the (100) rutile-type SiO2 surface (18.9 Å film) was studied in HSEsol, where its theoretical lowest direct bandgap equals 6.470 eV. As measured, bulk SiO2 (P42/mnm) has an optical gap of 8.75 eV (single crystal, 290 K, optical absorption threshold).
the (10-10) rhombohedral NaLaTe2 surface in R-3m, rhombohedral (4.0 Å film) was studied in HSE06@PBE, where its theoretical lowest direct bandgap equals 1.904 eV.
the (11-20) trigonal TlAlPAs surface in P3m1, trigonal (6.2 Å film) was studied in HSE, where its theoretical lowest direct bandgap equals 1.489 eV.
Within r²SCAN+D3(BJ), a sheet of InGaSSe in P3m1 (2 layers) is found to have a theoretical lowest direct bandgap of 1.572 eV.
Within LDA (VWN), a 2D slab of trigonal PtS2 in P-3m1, trigonal (1 layer) is found to have a theoretical lowest direct bandgap of 1.839 eV.
A film, in (0001) orientation, of GeO2 (about 10 Å thick) was studied in HSE, where its theoretical lowest direct bandgap equals 5.157 eV.
orthorhombic Sn3ZnO4 in Pmm2, orthorhombic was studied in HSEsol, where its theoretical lowest direct bandgap equals 2.363 eV.
Within HSE06@PBE, 3C-GaP is found to have a theoretical lowest direct bandgap of 2.734 eV. When it is measured, the smallest direct gap is 2.77 eV (E0 transition).
CuPt-ordered Ga2PAs was studied in GGA-PBE, where its theoretical lowest direct bandgap equals 0.672 eV. As measured, GaP0.5As0.5 (alloy, F-43m) has a smallest direct gap of 2.04 eV (polycrystal, 1e+17 carriers per cm³, 300 K, electroreflectance).
A (100) slab of TiO2(B) in C2/m, monoclinic (11.7 Å film) was studied in HSEsol, where its theoretical lowest direct bandgap equals 4.580 eV. In experiments on bulk TiO2 (anatase, I41/amd), the smallest direct gap is 3.5 eV.
wurtzite MgO in P63mc was studied in GGA-PBE, where its theoretical lowest direct bandgap equals 3.275 eV. In the lab, MgO (NaCl type, Fm-3m) shows a band gap of 8.0 eV.
The (11-20) surface of Al2NP in P3m1 (5.2 Å film) was studied in HSE, where its theoretical lowest direct bandgap equals 2.494 eV.